Simulation summary

| crystal | symmetry | case | experimental value | theory | result |
|---|---|---|---|---|---|
| Z-phase CrNbN | - | +1.6% biaxial strain in the (100) plane, other dimensions held | - | DFT-HSE06 | calculated band gap 0.00 eV |
| bismuth niobate (BiNbO₄) | P2/c, #13 | - | BiNbO4 (P-1): optical gap = 3.36 eV (at an unstated temperature, by diffuse reflectance, on a polycrystal) | B3LYP | calculated smallest direct gap 3.748 eV |
| Mo₃Nb₂Ta | P2/m, #10 | -1.5% biaxial strain in the (001) plane, other dimensions held | - | DFT-r2SCAN | mean distance to the nearest neighbour 2.728 Å; shortest distance from Mo to its first shell of neighbours 2.725 Å; longest distance from Mo to its first shell of neighbours 2.808 Å |
| Sc4GeSe3 | P2/c | - | - | DFT-r2SCAN | volume 20.7 Å³ per atom |
| Al₆OsReU₄ | P3̄m1, #164 | - | - | DFT-PBEsol | volume 17.6 Å³ per atom |
| CdPb₄S₂Te₃ | Cm, #8 | at 4 GPa | - | HSEsol | calculated band gap 0.67 eV |
| ordered PbHf₀.₅Zr₀.₅O₃ | Fm3̄m, #225 | - | - | MS1 | calculated smallest direct gap 2.617 eV |
| Hg₂SiTe₄ | I4̄2m, #121 | - | - | SG4 | calculated band gap 0.73 eV |